Computed values

formula & space group & case & experiment & functional & remark & result \\
\hline
tungsten(VI) oxide (WO3) & Pbcn, #60 & +1.2% [001] uniaxial strain & unstrained WO3 (P21/c): volume 13.22 Å³/atom (diffraction) & hybrid DFT (HSE06) & - & cell volume per atom 13.8 Å3/atom \\
Zr3Ti3Ta2N2 & Fmmm, #69 & - & - & hybrid DFT (HSE06) & - & formation energy -0.73 eV per atom \\
CsCl-type RhFe & - & lattice fixed to that of RhGa & unstrained RhFe (ordered, Pm-3m): ordered moment 3.1 μB (for Fe, ferromagnetic phase, approximate) & DFT (LDA) & - & elastic stiffness c12 165.2 GPa; elastic stiffness c44 107.1 GPa; largest single-site spin moment (m_max) 3.041 Bohr magnetons; Hill-averaged Poisson ratio 0.332; polycrystalline longitudinal sound velocity 5.379 km s⁻¹; polycrystalline transverse sound velocity 2.699 km s⁻¹ \\
ethylene glycol (C2H6O2) & - & - & - & r²SCAN+rVV10 & - & electron effective mass m* 1.49 m0 \\
PuIn3 & P4/mmm, #123 & biaxially strained by +2.4% in the (001) plane, cell otherwise fixed & - & hybrid DFT (HSE06) & not the ground state; doubtful: the result may have an error that comes from the set-up or the analysis & largest single-site spin moment (m_max) 4.993 Bohr magnetons \\
CsPbInCl6 & P312 & +1.5% biaxial strain in the (0001) plane & - & hybrid DFT (HSE06) & - & calculated band gap 4.65 eV \\
TiMoCo3Pt3 & P-4m2, #115 & biaxially strained by -0.75% in the (001) plane & - & DFT-PBEsol & - & cell volume per atom 13.1 Å3/atom \\
C4H8N2S2 & C2/c & - & - & r²SCAN+D3(BJ) & - & electron effective mass m* 1.03 m0 \\